Computed values

Q: What does PW91 give for C1 Mo5 N7 Ti3 [Cm] ((010)-plane biaxial strain: +3.6%)?
A: The D(E) averaged from about 0.4 eV below to about 0.4 eV above E$_{F}$ is 0.394 states/eV per atom.

Task: estimate the DFT (LDA) result for TiCo6Ge6 [P6/mmm].
Answer: D(E) averaged from about 0.4 eV below to about 0.4 eV above E$_{F}$ 0.764 states/eV per atom

Measurements on Cu1 Mn1 O2 (triclinic, magnetically ordered, P-1) find an ordered moment of 3.05 μB (powder, for Mn, earlier neutron diffraction).
Q: What does DFT (PBE) give for Cu1 Mn1 O2 [P4/mmm]?
A: The D(E) averaged from about 0.4 eV below to about 0.4 eV above E$_{F}$ is 0.349 states/eV per atom and the maximum site-projected spin moment is 4.109 μ_B.

Task: estimate the DFT (PBEsol) result for Pb3Ge13 [P3m1].
Answer: D(E) averaged from about 0.4 eV below to about 0.4 eV above E$_{F}$ 0.184 states/eV per atom

Task: estimate the DFT (PBE) result for Nb2 S8 Sn1 Zr1 [P3m1].
Answer: D(E) averaged from about 0.4 eV below to about 0.4 eV above E$_{F}$ 0.342 states/eV per atom

Task: estimate the DFT (LDA) result for NbGeC2 [P3m1] (on the lattice of NbSiC2).
Answer: D(E) averaged from about 0.4 eV below to about 0.4 eV above E$_{F}$ 0.220 states/eV per atom

Q: What does BLYP give for Mo1 Nb2 O8 V1 [Pm]?
A: The D(E) averaged from about 0.4 eV below to about 0.4 eV above E$_{F}$ is 0.522 states/eV per atom, the spin polarization near E$_{F}$ is 18.87 % and the maximum site-projected spin moment is 1.132 μ_B.

Task: estimate the DFT (PBEsol) result for TiMn$_{2}$ Laves phase.
Answer: D(E) averaged from about 0.4 eV below to about 0.4 eV above E$_{F}$ 1.281 states/eV per atom

Q: What does LAK give for H8 Hf1 Ti1 V4 [I$\bar{4}$]?
A: The D(E) averaged from about 0.4 eV below to about 0.4 eV above E$_{F}$ is 0.438 states/eV per atom.

Task: estimate the vdW-DF2 result for Al9 Sr5 [R$\bar{3}$m].
Answer: D(E) averaged from about 0.4 eV below to about 0.4 eV above E$_{F}$ 0.450 states/eV per atom

Q: What does DFT (PBE) give for Ba2 Ge1 Si3 [C2]?
A: The D(E) averaged from about 0.4 eV below to about 0.4 eV above E$_{F}$ is 0.339 states/eV per atom.

Q: What does optB88-vdW give for B2 C1 Nb3 [Amm2]?
A: The D(E) averaged from about 0.4 eV below to about 0.4 eV above E$_{F}$ is 0.431 states/eV per atom.

Q: What does DFT (PBEsol) give for WSb2 [Fdd2]?
A: The D(E) averaged from about 0.4 eV below to about 0.4 eV above E$_{F}$ is 0.622 states/eV per atom.

Task: estimate the DFT (LDA) result for Se8 Ti1 V1 W2 [Cmm2].
Answer: D(E) averaged from about 0.4 eV below to about 0.4 eV above E$_{F}$ 0.659 states/eV per atom

Task: estimate the DFT (LDA) result for Mo1 S8 Sn2 Ta1 [Pmm2].
Answer: D(E) averaged from about 0.4 eV below to about 0.4 eV above E$_{F}$ 0.418 states/eV per atom

Task: estimate the DFT (PBE) result for O8 Ti2 V1 W1 [Pmmm] (under uniaxial strain of -0.5% in the [100] direction).
Answer: D(E) averaged from about 0.4 eV below to about 0.4 eV above E$_{F}$ 0.485 states/eV per atom, spin polarization near E$_{F}$ 53.28 %, maximum site-projected spin moment 1.266 μ_B, E(ε) − E(0) 0.296 meV atom⁻¹ and σ (uniaxial, tension positive) -1.417 GPa

Q: What does RPBE give for Hf3 Si5 Ti2 Zr2 [C2]?
A: The D(E) averaged from about 0.4 eV below to about 0.4 eV above E$_{F}$ is 0.699 states/eV per atom.

Task: estimate the DFT (r2SCAN) result for C2 Ta1 Ti1 V1 W1 [Pm] (under uniaxial strain of +2.25% in the [100] direction).
Answer: D(E) averaged from about 0.4 eV below to about 0.4 eV above E$_{F}$ 0.415 states/eV per atom, E(ε) − E(0) 7.398 meV atom⁻¹ and σ (uniaxial, tension positive) 8.507 GPa

Q: What does PW91 give for Li5 O8 V4 [F$\bar{4}$3m] (remark: not the ground state; doubtful)?
A: The D(E) averaged from about 0.4 eV below to about 0.4 eV above E$_{F}$ is 0.472 states/eV per atom and the spin polarization near E$_{F}$ is 89.09 %.

Q: What does DFT (r2SCAN) give for Ge1 Ni1 Pd1 Si1 [Pm] (under uniaxial strain of -1% in the [100] direction)?
A: The D(E) averaged from about 0.4 eV below to about 0.4 eV above E$_{F}$ is 0.272 states/eV per atom, the E(ε) − E(0) is 0.668 meV atom⁻¹ and the σ (uniaxial, tension positive) is -1.537 GPa.

Task: estimate the DFT (PBE) result for Ag5 In3 O4 [C2/m] (lattice parameters set to In$_{3}$Na$_{5}$O$_{4}$ values).
Answer: D(E) averaged from about 0.4 eV below to about 0.4 eV above E$_{F}$ 0.268 states/eV per atom

Q: What does DFT (r2SCAN) give for Nb1 Ru6 Ta5 [C2/m] (at a pressure of 4 GPa)?
A: The D(E) averaged from about 0.4 eV below to about 0.4 eV above E$_{F}$ is 0.765 states/eV per atom.

Task: estimate the DFT (r2SCAN) result for Mg2HgIn2Si [Pm].
Answer: D(E) averaged from about 0.4 eV below to about 0.4 eV above E$_{F}$ 0.327 states/eV per atom

Q: What does DFT (LDA) give for H1 Mn1 O2 [P2$_{1}$/c]?
A: The D(E) averaged from about 0.4 eV below to about 0.4 eV above E$_{F}$ is 0.422 states/eV per atom, the spin polarization near E$_{F}$ is -91.69 % and the maximum site-projected spin moment is 1.869 μ_B.

Q: What does DFT (LDA) give for Sn3Zr3C4Ge2 [P3m1]?
A: The D(E) averaged from about 0.4 eV below to about 0.4 eV above E$_{F}$ is 0.347 states/eV per atom.

Q: What does rev-vdW-DF2 give for W3NbS8 [P-6m2]?
A: The D(E) averaged from about 0.4 eV below to about 0.4 eV above E$_{F}$ is 0.187 states/eV per atom.

Task: estimate the DFT (PBE) result for Al2 Ni1 Ru1 [P4mm].
Answer: D(E) averaged from about 0.4 eV below to about 0.4 eV above E$_{F}$ 0.470 states/eV per atom

Task: estimate the DFT (PBE) result for Fe13 Si3 [Pm$\bar{3}$m].
Answer: D(E) averaged from about 0.4 eV below to about 0.4 eV above E$_{F}$ 0.860 states/eV per atom, spin polarization near E$_{F}$ 15.07 % and maximum site-projected spin moment 2.430 μ_B

Q: What does DFT (PBEsol) give for C6 Ta5 Zr1 [P$\bar{3}$m1] (under uniaxial strain of +1% in the [11$\bar{2}$0] direction)?
A: The D(E) averaged from about 0.4 eV below to about 0.4 eV above E$_{F}$ is 0.298 states/eV per atom, the E(ε) − E(0) is 1.725 meV atom⁻¹ and the σ (uniaxial, tension positive) is 4.904 GPa.

Task: estimate the DFT (PBEsol) result for O8 Ti1 V3 [Cm] (-3.6% (001) biaxial strain, out-of-plane dimension fixed).
Answer: D(E) averaged from about 0.4 eV below to about 0.4 eV above E$_{F}$ 0.406 states/eV per atom, spin polarization near E$_{F}$ 74.31 %, maximum site-projected spin moment 1.022 μ_B, E(ε) − E(0) 48.47 meV atom⁻¹ and average in-plane normal stress (+ tensile, − compressive) -20.20 GPa

Task: estimate the r2SCAN+D3(BJ) result for Mo1 Nb2 S8 W1 [Pmm2] ((010)-plane biaxial strain: -1%).
Answer: D(E) averaged from about 0.4 eV below to about 0.4 eV above E$_{F}$ 0.406 states/eV per atom, E(ε) − E(0) 3.195 meV atom⁻¹ and average in-plane normal stress (+ tensile, − compressive) -2.795 GPa

Task: estimate the optB88-vdW result for HfZr4TiN6 [Cm] (-3.6% biaxial strain in the (100) plane).
Answer: D(E) averaged from about 0.4 eV below to about 0.4 eV above E$_{F}$ 0.299 states/eV per atom